tetragonal Zn2MgS2Se in I-4m2, #119, sheared by +0.75% between the [110] and [001] axes / HSE06 / calculated min. direct gap 3.162 eV
monoclinic Pt2Br5ClI2 in Cm, #8 / rVV10 / m_e* 0.54 m_e
Y2SnAlC in P4/mmm / PBEsol / electronic DOS in a window of about ±0.2 eV centered on the Fermi energy 0.484 states/eV per atom / G_H 52.75 GPa / VRH Young's modulus 133.7 GPa / single-crystal elastic constant C11 180.8 GPa / single-crystal elastic constant C12 38.48 GPa / single-crystal elastic constant C13 64.84 GPa
beta′-MoO3 in P21/c, +4.5% shear strain between [010] and [001] / PET-MAD-S 1.6 (machine-learned potential) / ΔE vs. the undeformed cell 6.866 meV atom⁻¹ / shearing stress 2.183 GPa
triclinic In2Si2S3O3 in P1, #1, +2% axial strain in the [001] direction / PBEsol / calculated VBM–CBM gap 1.64 eV
monoclinic ordered Cd0.25Zn0.75Se in Pm, #6 / PBEsol / formation energy -0.63 eV per atom
Ag2CdGeSe2Te2 in C2, +1% uniaxial strain along [010] / BLYP / ΔE vs. the undeformed cell 0.206 meV atom⁻¹ / uniaxial stress (tension positive) 0.216 GPa
rhombohedral Y2MgGeO6 in R-3, #148 / AM05 / m_e* 0.54 m_e
LaCu2Zn2 in I4/mmm, +3% biaxial strain in the (110) plane, other dimensions held / HSE06 / calculated VBM–CBM gap 0.00 eV
hexagonal Zn6Nb2Sc in P6/mmm, #191 / r²SCAN / ρ 7.320 g/cm³ / mean distance to the closest neighbouring atom 2.571 angstrom / lattice constant a 7.364 angstrom / c lattice constant 3.009 angstrom / mean Nb-site bond distance (CN = 14) 2.891 angstrom
rhombohedral GaIn3Sc3N7 in R3m, #160, (0001)-plane biaxial strain: -1% / PBEsol (remark: doubtful) / ⟨ε_∞⟩ 10.17 / long-wavelength refractive index n_∞ averaged over polarisation directions 3.188
cubic BiPtMgLi in F-43m, #216 / PET-MAD-S 1.6 (machine-learned potential) / lowest ω_opt(Γ) (< 0 if imaginary) 82.51 cm^-1
tetragonal SnCdSe2 in P4/mmm, #123 / HSE06 / electronic DOS in a window of about ±0.2 eV centered on the Fermi energy 0.137 states/eV per atom
CsSnH2Br in Cm / SOGGA / hole effective mass (harmonic mean over directions) 0.643 m_e
orthorhombic ZrSc2N3 in Immm, #71, -1% axial strain in the [010] direction / HSE06 / calculated VBM–CBM gap 0.00 eV
rhombohedral Ag2AuMg4 in R-3m, #166 / PBEsol / formation energy -0.28 eV per atom
tetragonal ZnLiCsSe2 in I-4m2, #119 / PET-OMAD-S (machine-learned potential) / lowest ω_opt(Γ) (< 0 if imaginary) 59.03 cm^-1 / directionally averaged lattice thermal conductivity κ_L at room temperature 1.899 W/m-K / basal-plane (⊥ c) lattice thermal conductivity at room temperature 2.279 W/m-K / κ_ph ∥ c at room temperature 1.138 W/m-K / lattice thermal conductivity (κ_xx + κ_yy + κ_zz)/3 at room temperature with one isotope per element 1.936 W/m-K
hexagonal Nb2ZnB6 in P6/mmm, #191 / PBEsol / lowest ω_opt(Γ) (< 0 if imaginary) 112.4 cm^-1 / phonon contribution to the basal-plane electrical resistivity at room temperature 12.26 μΩ·cm / phonon-limited resistivity along the c axis at room temperature 33.18 μΩ·cm / electron-phonon coupling strength λ 0.381 / electronic mean free path ℓ at room temperature 9.502 nm
tetragonal In2MgGeN4 in I-42m, #121, (100)-plane biaxial strain: -1.5% / PBEsol / cell volume per atom 13.4 Å3/atom
HgBi2F8 in C2/m / PET-MAD-S 1.6 (machine-learned potential) / cell volume per atom 15.3 Å3/atom
rhombohedral VLi3S3Se in R3m, #160 / MACE-MPA-0 (machine-learned potential) / highest zone-center phonon frequency of the computed cell 490.9 cm^-1
orthorhombic Ga3In2P3S3 in Pmm2, #25 / PBEsol / cell volume per atom 22.8 Å3/atom
Mn2FeNi in Pmm2, at 2 GPa / r²SCAN / lowest ω_opt(Γ) (< 0 if imaginary) 147.1 cm^-1
hexagonal tungsten sesquioxide in P63/mmc, #194 / HSE06+D3(BJ) / lowest ω_opt(Γ) (< 0 if imaginary) -400.8 cm^-1
orthorhombic nickel monotelluride in Cmcm, #63 / r2SCAN+SOC / electronic DOS in a window of about ±0.2 eV centered on the Fermi energy 0.534 states/eV per atom / mean Fermi velocity ⟨v_F⟩ 4.452 10⁵ m/s
MnPt8 in I4/mmm, +4.5% shear strain between [100] and [001] / MACE-MPA-0 (machine-learned potential) / ΔE vs. the undeformed cell 8.919 meV atom⁻¹ / shearing stress 4.122 GPa
tetragonal AuCoSr2N in P4/mmm, #123 / PET-OMat-S (machine-learned potential) / lowest ω_opt(Γ) (< 0 if imaginary) 44.67 cm^-1
chalcopyrite copper aluminum selenide in I-42d, #122 / LDA / cell volume per atom 20.7 Å3/atom; vs experimental value: volume 21.54 Å³/atom (diffraction)
CsAlSe2 in Ama2 / TPSSh / calculated VBM–CBM gap 3.76 eV
orthorhombic IrFe3Rb2As4 in C222, #21 / r²SCAN (remark: doubtful) / ρ 6.119 g/cm³ / mean distance to the closest neighbouring atom 2.633 angstrom / lattice constant a 5.553 angstrom / b 14.61 angstrom / c lattice constant 5.557 angstrom / average distance between Ir and its 4 nearest neighbours 2.455 angstrom
monoclinic CuKH2 in C2/m, #12, +2% axial strain in the [001] direction / r²SCAN / cell volume per atom 15.9 Å3/atom
tetragonal Nb2Ta2GeSi in P4mm, #99 / HSE06 / electronic DOS in a window of about ±0.2 eV centered on the Fermi energy 0.375 states/eV per atom